First-principles data

According to DFT (r2SCAN), trigonal Hf4 Sc18 Zn41 (space group P3, trigonal) has a theoretical electronic band gap of 0.00 eV.

According to hybrid DFT (HSE06), Ba3Hf2TaNbO12 (space group Cmmm) has a theoretical electronic band gap of 4.21 eV.

At the hybrid DFT (HSE06) level, cubic zinc sulfide (ZnS) (space group Pa3̄, cubic) shows a theoretical electronic band gap of 2.35 eV. As measured, ZnS (sphalerite, F-43m) has a band gap of 3.6 eV.

At the DFT (r2SCAN) level, monoclinic Ga5 N7 Ti1 Zn1 (space group Cm, monoclinic) shows a theoretical electronic band gap of 2.16 eV.

At the hybrid DFT (HSE06) level, orthorhombic Be2 Cs2 Te4 Zn1 (space group Ibam, orthorhombic) shows a theoretical electronic band gap of 2.73 eV.

At the evGW0 level, B2AsP (space group I-42d) shows a theoretical electronic band gap of 2.07 eV.

According to hybrid DFT (HSE06), cubic Ba1 Nb1 O6 Rb1 Zr1 (space group F4̄3m, cubic) has a theoretical electronic band gap of 3.69 eV.

According to DFT (r2SCAN), monoclinic Ga1 Na3 O3 (space group C2/m, monoclinic) has a theoretical electronic band gap of 3.08 eV.

According to hybrid DFT (HSE06), h-yttrium indium oxide has a theoretical electronic band gap of 3.57 eV. Experiment gives it a band gap of 3.8 eV (powder, diffuse reflectance edge).

At the r2SCAN+D4 level, triclinic Ge1 Li1 S1 Se1 (space group P1̄, triclinic) shows a theoretical electronic band gap of 1.87 eV.

According to hybrid DFT (HSE06), tetragonal O6 Os1 Y2 (space group P4₂/mnm, tetragonal) has a theoretical electronic band gap of 0.79 eV.

At the DD-r2SCANH level, Si7B5C7 (space group Cm) shows a theoretical electronic band gap of 3.33 eV.